1. TiZnCu₂S₄ (space group I4̄2m, no. 121): HSE (remark: without LO-TO splitting) top zone-centre optical mode 413 cm⁻¹
2. famatinite-type Cu₃AsSe₄: PET-MAD-S 1.6 (machine-learned potential) lowest optical phonon frequency at Γ (imaginary shown as negative) 62.06 cm⁻¹
3. Sc₂ZnGeO₆ (space group P3̄m1, no. 164): rVV10 Voigt–Reuss–Hill shear modulus 22.04 GPa, Young's modulus (Voigt–Reuss–Hill average) 61.76 GPa, elastic constant C11 167.8 GPa, elastic constant C12 144.2 GPa, elastic constant C13 69.91 GPa, elastic constant C33 106.3 GPa
4. AsAt₃ (space group R3̄, no. 148), 3 GPa: r2SCAN+D3(BJ) (remark: without LO-TO splitting) top zone-centre optical mode 188 cm⁻¹
5. ordered Zr₀.₅Hf₀.₅Se₂ (space group C2/m, no. 12): rVV10 (remark: without LO-TO splitting) top zone-centre optical mode 225 cm⁻¹
6. Ir₃Hf (space group Pm3̄m, no. 221), 2 GPa: vdW-DF-cx average volume per atom 15.1 Å³ per atom; vs expt.: Ir3Hf (Pm-3m) at ambient pressure: volume 15.23 Å³/atom (diffraction)
7. pirquitasite (SnZnAg₂S₄) (space group I4̄, no. 82): r²SCAN lowest optical phonon frequency at Γ (imaginary shown as negative) 32.26 cm⁻¹
8. AlIn₃Sc₃N₇ (space group R3m, no. 160): PET-OMAD-S (machine-learned potential) enthalpy of formation -0.96 eV per atom
9. ZrTl₂F₆ (space group P3̄m1, no. 164), 2.5 GPa: WC calculated Eg^dir 4.919 eV
10. AlCuPd₂ (space group Cmmm, no. 65): GGA-PBEsol enthalpy of formation -0.60 eV per atom
11. Mo₄Ti₃Ta (space group Pmmm, no. 47): GGA-PBEsol average volume per atom 15.6 Å³ per atom
12. GaNiCr₄S₈ (space group F4̄3m, no. 216): r²SCAN average volume per atom 17.4 Å³ per atom
13. Rh₂Mn (space group C2/m, no. 12): BLYP (remark: not the ground state) magnetic moment per atom 1.01 μB/atom
14. ZrAuSn2 (space group P4/mmm): GGA-PBEsol elastic constant C44 38.76 GPa
15. Mo₂Ti₃ (space group R3̄m, no. 166): HISS (remark: without LO-TO splitting) top zone-centre optical mode 278 cm⁻¹
16. SnV2O6 (space group C2/c): r²SCAN average volume per atom 11.4 Å³ per atom
17. SnTi₃C (space group Pm3̄m, no. 221): PET-OMAD-S (machine-learned potential) (remark: without LO-TO splitting) top zone-centre optical mode 649 cm⁻¹
18. Ni2AuGa (space group Fm-3m): MACE-MPA-0 (machine-learned potential) lowest optical phonon frequency at Γ (imaginary shown as negative) 136.8 cm⁻¹
19. W₂HfSi₆ (space group C222, no. 21): HSEsol average volume per atom 13.9 Å³ per atom
20. VSbO₅ (space group P4/nmm, no. 129): PET-OMat-S+D3(BJ) (machine-learned potential) lowest optical phonon frequency at Γ (imaginary shown as negative) -82.96 cm⁻¹
21. Al₄Ni₃Pt (space group Cmmm, no. 65): SevenNet-l3i5 (machine-learned potential) (remark: doubtful: it relaxed to a cell whose proportions differ from the given one's by over 8%) enthalpy of formation -0.73 eV per atom
22. GaRh₂Mn (space group Fm3̄m, no. 225), -1.5% uniaxial strain parallel to [001]: MACE-MPA-0 (machine-learned potential) (remark: without LO-TO splitting) top zone-centre optical mode 211 cm⁻¹
23. β-InSe (space group P63/mmc), +1% uniaxial strain along [11-20], other dimensions held: RS-DDH calculated Eg^dir 1.193 eV; vs expt.: InSe (P63/mmc): band gap 1.34 eV (as the energy of the lowest free exciton, at 17 K, by optical absorption, on a single crystal)
24. Cd₂InZnSr (space group C2, no. 5): r2SCAN+rVV10+SOC density of states N(E) averaged over approximately EF ± 0.4 eV 0.436 states/eV per atom
25. InAgTeSe (space group P1, no. 1): HSE calculated band gap 0.00 eV
26. SnCu₃ (space group P6₃/mmc, no. 194), -1% isotropic strain within the (0001) plane: r²SCAN average of the two in-plane principal stresses (tension taken as positive) -1.834 GPa
27. TiRu2 (space group Fd-3m), on the lattice of TiCo2: WC density of states N(E) averaged over approximately EF ± 0.2 eV 0.956 states/eV per atom
28. AgCuZnPbSe4 (space group I-4): GGA-PBEsol lowest optical phonon frequency at Γ (imaginary shown as negative) 42.24 cm⁻¹
29. ZnIrSr₂C (space group P4/mmm, no. 123), at the lattice parameters of Sr₂IrAuC: HSE calculated band gap 0.00 eV
30. ZnAlSbTe (space group R3m): HSE calculated Eg^dir 1.992 eV
31. AlRuMo₂ (space group Immm, no. 71): r²SCAN a 3.112 angstrom, lattice parameter b 4.194 angstrom, c lattice constant 8.905 angstrom, crystallographic density Dx 9.142 g/cc, average nearest-neighbor distance ⟨dNN⟩ 2.612 angstrom
32. AlHf₂O (space group P6₃/mmc, no. 194): SCAN density of states N(E) averaged over approximately EF ± 0.2 eV 0.486 states/eV per atom